Simulation summary

According to HSE06 hybrid DFT, Li2WO4-IV has a calculated band gap of 5.3 eV. In experiments on Li2WO4 (R-3), the optical gap is 4.1 eV (direct-transition Tauc fit, Kubelka-Munk Tauc plot).
According to HSE06 hybrid DFT, calcium phosphide (Ca3P14) (P21/c, No. 14) has a calculated band gap of 2.1 eV.
At the HSE06 hybrid DFT level, SiSe (Cmc21, No. 36) shows a calculated band gap of 1.0 eV.
At the HSE06 hybrid DFT level, silver copper gallium selenide (AgCuGa2Se4) (I-42m, No. 121) shows a calculated band gap of 0.8 eV.
According to HSE06 hybrid DFT, potassium calcium bromide (K2Ca3Br8) (C2/m, No. 12) has a calculated band gap of 5.8 eV.
At the r²SCAN+rVV10 level, Au2SnSeS2 (Cmc21, No. 36) shows a calculated band gap of 1.5 eV.
According to HSE06 hybrid DFT, B1 RbBr has a calculated band gap of 5.4 eV. As measured, it has a band gap of 7.4 eV (rocksalt).
At the HSE06 hybrid DFT level, silver cadmium gallium sulfide (AgCdGaS3) (Cm, No. 8) shows a calculated band gap of 1.5 eV.
According to HSE06 hybrid DFT, rock salt LiCl has a calculated band gap of 7.9 eV. When LiCl (Fm-3m) is measured, the optical gap is 8.6 eV (lowest absorption peak).
According to HSE06 hybrid DFT, lithium bismuth zinc oxide (Li3BiZn2O6) (C2/m, No. 12) has a calculated band gap of 3.1 eV.
According to HSE06 hybrid DFT, silver indium aluminum selenide (Ag2InAlSe4) (I-4, No. 82) has a calculated band gap of 1.6 eV.
At the r²SCAN+U level, zirconium vanadium oxide (Zr15VO32) (P1, No. 1) shows a calculated band gap of 1.7 eV.
According to HSE06 hybrid DFT, bismuth aluminum sulfide (BiAlS2) (P2/c, No. 13) has a calculated band gap of 0.0 eV.
At the HSE06 hybrid DFT level, lithium titanium arsenide (Li5TiAs3) (C2/c, No. 15) shows a calculated band gap of 1.1 eV.
At the HSE06 hybrid DFT level, NaAlP (P-3m1) shows a calculated band gap of 0.0 eV.
At the r²SCAN+rVV10 level, Sn2SeS (P21/m) shows a calculated band gap of 0.8 eV.
According to r²SCAN+U, cobalt tin oxide (CoSn2O5) (Cmcm, No. 63) has a calculated band gap of 1.5 eV.
According to HSE06 hybrid DFT, Co10Ge3O16 (R-3m, No. 166) has a calculated band gap of 3.4 eV.
According to r2SCAN meta-GGA, the Ca-La-Pt compound CaLaPt (Pnma, No. 62) has a calculated band gap of 0.0 eV.
According to HSE06 hybrid DFT, lithium cadmium chloride (LiCdCl3) (C2/m, No. 12) has a calculated band gap of 5.2 eV.
According to GW (G0W0 from HSE06), ZnAlSbTe (Pmm2, No. 25) has a calculated band gap of 1.7 eV.
According to r2SCAN meta-GGA, the Gd-Co-Cd compound Gd4CoCd (F-43m, No. 216) has a calculated band gap of 0.0 eV.
According to HSE06+D3, BaAg2GeS4 (I-42m, No. 121) has a calculated band gap of 1.7 eV. Experimentally, it has a band gap of 2.02 eV (powder, UV-Vis-NIR diffuse reflectance).
According to r2SCAN meta-GGA, rubidium tungsten oxide (Rb2W2O7) (C2/c, No. 15) has a calculated band gap of 5.0 eV.